With r2SCAN, we obtain for SrTcO3 (Pnma) a maximum local magnetic moment of 1.49 μB, a magnetisation μ0M of 0.00 T and an energy by which FM order is favored over the best competing order of -349 meV per magnetic atom. Experimentally, it has an ordered moment of 1.9 μB (perovskite, powder, for Tc, earlier experiment).

With r2SCAN, we obtain for MnNiAs (Pnma) a maximum local magnetic moment of 3.92 μB, a magnetisation μ0M of 1.12 T, a spin polarization ratio at the Fermi energy (absolute value) of 78 % and an energy by which FM order is favored over the best competing order of 18 meV per magnetic atom.

Calculations on La3Rh2 (R-3) with r2SCAN (remark: the magnetic order is undecided) yield a maximum local magnetic moment of 0.02 μB, a magnetisation μ0M of 0.02 T and a spin polarization ratio at the Fermi energy (absolute value) of 11 %.

Calculations on MnPd3O8 (R-3m) with r2SCAN yield a maximum local magnetic moment of 2.53 μB, a magnetisation μ0M of 0.00 T and an energy by which FM order is favored over the best competing order of -17 meV per magnetic atom.

Calculations on BiMn2O2(PO4) (Pnma) with r2SCAN+U yield a maximum local magnetic moment of 4.18 μB, a magnetisation μ0M of 0.00 T and an energy by which FM order is favored over the best competing order of -14 meV per magnetic atom.

With r2SCAN, we obtain for Ti5VIr6 (Immm) a maximum local magnetic moment of 1.50 μB, a magnetisation μ0M of 0.00 T, a spin polarization ratio at the Fermi energy (absolute value) of 0.00 % and an energy by which FM order is favored over the best competing order of -28 meV per magnetic atom.

With r2SCAN, we obtain for Lu2Co3Ru (P63/mmc) a maximum local magnetic moment of 1.72 μB, a magnetisation μ0M of 0.56 T, a spin polarization ratio at the Fermi energy (absolute value) of 52 % and an energy by which FM order is favored over the best competing order of 5 meV per magnetic atom.

Calculations on cubic double perovskite Sr2CrSbO6 with r2SCAN+U yield a maximum local magnetic moment of 2.41 μB, a magnetisation μ0M of 0.00 T and an energy by which FM order is favored over the best competing order of -6 meV per magnetic atom. In experiments on Sr2CrSbO6 (P-1), the ordered moment is 2.368 μB (for Cr, 2 K, neutron powder diffraction).

With r2SCAN+U, we obtain for GaVO3 (P63/mmc) (remark: the magnetic order is undecided) a maximum local magnetic moment of 1.62 μB, a magnetisation μ0M of 0.45 T and an energy by which FM order is favored over the best competing order of 0.0 meV per magnetic atom.

Calculations on LiTb2RuO6 (P21/c) with r2SCAN+rVV10 (remark: 4f moments left out) yield a maximum local magnetic moment of 1.55 μB, a magnetisation μ0M of 0.00 T and an energy by which FM order is favored over the best competing order of -19 meV per magnetic atom.

Calculations on CoPt3O6 (Cmmm) with HSE06 (remark: the magnetic order is undecided) yield a maximum local magnetic moment of 2.68 μB, a magnetisation μ0M of 0.00 T and an energy by which FM order is favored over the best competing order of 0.0 meV per magnetic atom.

Calculations on O3-KCrS2 with r2SCAN+rVV10 (remark: the magnetic order is undecided) yield a maximum local magnetic moment of 2.83 μB, a magnetisation μ0M of 0.43 T and an energy by which FM order is favored over the best competing order of 0.0 meV per magnetic atom. When it is measured, the ordered moment is 3.04 μB (powder, for Cr, neutron diffraction).

Calculations on CoNi (P-6m2) with r2SCAN yield a maximum local magnetic moment of 1.98 μB, a magnetisation μ0M of 1.41 T, a spin polarization ratio at the Fermi energy (absolute value) of 71 % and an energy by which FM order is favored over the best competing order of 110 meV per magnetic atom. In the lab, Co0.5Ni0.5 (alloy, fcc, Fm-3m) shows a saturation moment per atom of 1.173 μB (298 K). In the lab, CoNi (alloy, Fm-3m) shows an ordered moment of 1.8 μB (for Co, neutron diffuse scattering).

Calculations on Sc5MgCo4 (R-3m) with r2SCAN (remark: the magnetic order is undecided) yield a maximum local magnetic moment of 1.39 μB, a magnetisation μ0M of 0.08 T, a spin polarization ratio at the Fermi energy (absolute value) of 13 % and an energy by which FM order is favored over the best competing order of 4 meV per magnetic atom.

With r2SCAN, we obtain for Eu2Mo2O7 (Fd-3m) a maximum local magnetic moment of 6.28 μB, a magnetisation μ0M of 1.31 T, a spin polarization ratio at the Fermi energy (absolute value) of 100 % and an energy by which FM order is favored over the best competing order of 8 meV per magnetic atom.

With HSE06, we obtain for Ba3FeO5 (Pnma) a maximum local magnetic moment of 2.92 μB, a magnetisation μ0M of 0.00 T and an energy by which FM order is favored over the best competing order of -3 meV per magnetic atom.